| compound | symmetry | system | method | remark | result | measured |
|---|---|---|---|---|---|---|
| Cu₂STe | R3m, #160 | - | SevenNet-l3i5 (machine-learned potential) | - | arithmetic mean of the Voigt and Reuss shear moduli 11.66 GPa; Young's modulus E in the Hill approximation 33.10 GPa; elastic stiffness constant C11 81.24 GPa; elastic stiffness constant C12 63.30 GPa; elastic stiffness constant C13 55.99 GPa; elastic stiffness constant C33 100.0 GPa | - |
| TiBi2 | Pnma | - | r²SCAN | - | calculated bandgap energy 0.00 eV | - |
| ZnS₂C₂Se₆F₆ | R-3, #148 | under 6 GPa | r²SCAN+D3(BJ) | - | unit-cell edge length a 5.912 Å; lattice parameter c 27.00 Å; mass per unit volume 4.519 g cm⁻³; average nearest-neighbor distance ⟨d_NN⟩ 1.878 Å; shortest bond length from S to its first coordination sphere 1.816 Å; maximum distance from S to its first-shell neighbors 1.816 Å | - |
| NbW3Ni4Ge4 | Pm | +1.5% biaxial strain in the (001) plane | vdW-DF-C09 | - | N(E) within ~0.4 eV of E_F 0.479 states/eV per atom | - |
| InGa₃S₄ | R3m, #160 | under 4 GPa | rev-vdW-DF2 | - | directional harmonic mean hole mass ⟨1/m_h*⟩⁻¹ 0.301 m0 | - |
| indium monoselenide | P6₃/mmc, #194 | initialized in the wurtzite phase | r²SCAN+D3(BJ) | - | N(E) within ~0.2 eV of E_F 0.479 states/eV per atom; avg. Fermi velocity v_F 6.224 10⁵ m/s; elastic stiffness constant C11 37.74 GPa; elastic stiffness constant C12 55.18 GPa; elastic stiffness constant C13 26.40 GPa; elastic stiffness constant C33 113.2 GPa | - |
| Mo₂S₂SeTe | P2₁/m, #11 | - | HSE | - | calculated bandgap energy 0.00 eV | - |
| MgCuZn₂O₄ | I-42m, #121 | under 2 GPa | r²SCAN | - | volumetric strain -1.364 % | - |
| TiMoAl₆ | C2/m, #12 | - | revTPSS | doubtful: it includes the strain energy of another functional's geometry | formation energy from the elements -0.37 eV/atom | - |
| Hg₂SnS₂Te | I4/mmm, #139 | - | r²SCAN | - | average volume per atom 25.1 Å3/atom | - |
| CaSc₂Pt₃ | P4/mmm, #123 | uniaxially strained by +3% along [001], zero transverse strain | GGA-PBEsol | - | N(E) within ~0.2 eV of E_F 0.539 states/eV per atom; strain-induced change in total energy 7.502 meV per atom; uniaxial tensile stress (negative in compression) 4.540 GPa | - |
| Pt₃Cu₅ | P4mm, #99 | - | GGA-PBEsol | - | calculated bandgap energy 0.00 eV | - |
| Ni₂Cu₄Al₉ | P-3m1, #164 | under 10 GPa | PET-OMat-S (machine-learned potential) | - | average volume per atom 13.4 Å3/atom | - |
| Cu₄ZnSn | C2/m, #12 | - | BEEF-vdW | - | calculated bandgap energy 0.00 eV | - |
| BaTa₂S₆ | C2/m, #12 | +2% isotropic strain within the (100) plane | r²SCAN | doubtful | directional harmonic mean hole mass ⟨1/m_h*⟩⁻¹ 0.619 m0 | - |
| Ba₂Pd₂Al | Fdd2, #43 | - | LDA | doubtful: it includes the strain energy of another functional's geometry | formation energy from the elements -0.58 eV/atom | - |
| Pb3S2Te | P-3m1 | P-3m1 order with 17% unlike pairs | HSE | - | energy per atom referenced to the P-3m1-ordered phase with 33% unlike pairs 0.657 meV per atom | - |
| ScMnH₅ | C2/c, #15 | - | r²SCAN | doubtful | N(E) within ~0.4 eV of E_F 0.260 states/eV per atom | - |
| AgIn₅ | I4/mcm, #140 | - | r²SCAN | doubtful | N(E) within ~0.4 eV of E_F 0.355 states/eV per atom | - |
| Cr2MoVN4 | P-6m2 | P-6m2 order with 18% unlike pairs | r²SCAN | - | average volume per atom 8.7 Å3/atom | - |
| rhombohedral BaBiO3 | R-3 | +2.4% shear strain between [0001] and [11-20] | r²SCAN | doubtful: the cells may differ in a second way, such as a distortion that only some of them made, so their differences needn't come from the stated change | strain-induced change in total energy 0.425 meV per atom | - |
| PdTeSe | P-3m1, #164 | - | rMS-RPBEl | - | N(E) within ~0.4 eV of E_F 0.436 states/eV per atom | - |
| NiNb2O6 | P-421m | - | HSE | - | mass per unit volume 5.556 g cm⁻³; average nearest-neighbor distance ⟨d_NN⟩ 1.909 Å; unit-cell edge length a 4.710 Å; lattice parameter c 9.174 Å | - |
| CaSc₂FeSe₆ | R-3, #148 | - | r²SCAN | - | formation energy from the elements -1.38 eV/atom | - |
| AgAuN₂O₆ | P2, #3 | under 4 GPa | sX-LDA | - | calculated bandgap energy 2.81 eV | - |
| BaNiSn₂ | Cmcm, #63 | - | SevenNet-l3i5 (machine-learned potential) | without LO-TO splitting | ω_max(Γ) 166 cm⁻¹ | - |
| Sr2NbN3 | C2/c | - | HSE | - | unit-cell edge length a 6.013 Å; b lattice parameter 11.23 Å; lattice parameter c 12.55 Å; mass per unit volume 4.864 g cm⁻³; average nearest-neighbor distance ⟨d_NN⟩ 2.140 Å; conventional unit-cell parameter β 92.38 ° | a = 5.986, b = 11.227, c = 12.546 Å (cell quoted from ICSD 51028, on the paper's own axes) |
| U₂Co₃Si | P6₃/mmc, #194 | +3.6% isotropic strain within the (0001) plane | GGA-PBEsol | - | lattice strain Δd/d_0 of the (0001) planes -2.570 % | - |
| RbLiGeF₆ | P312, #149 | - | GGA-PBEsol | - | arithmetic mean of the Voigt and Reuss shear moduli 14.07 GPa; Young's modulus E in the Hill approximation 36.45 GPa; elastic stiffness constant C11 51.40 GPa; elastic stiffness constant C12 21.44 GPa; elastic stiffness constant C13 18.71 GPa | - |
| brownmillerite Sr₂Fe₂O₅ | Pbcm, #57 | +1.6% [010] uniaxial strain | r²SCAN+rVV10 | - | N(E) within ~0.4 eV of E_F 0.185 states/eV per atom; spin polarization near the Fermi level -71.67 %; largest on-site spin moment 3.884 μB | unstrained Sr2Fe2O5 (Pnma): ordered moment = 4.5 μB (for Fe, 77 K) |
| MgLaAu₂Zn₂ | C2/m, #12 | - | SevenNet-l3i5 (machine-learned potential) | - | bulk modulus B 75 GPa | - |
| Al5PAs4 | Imm2 | on the lattice of Ga5PAs4 | HSE03 | - | calculated bandgap energy 1.92 eV | - |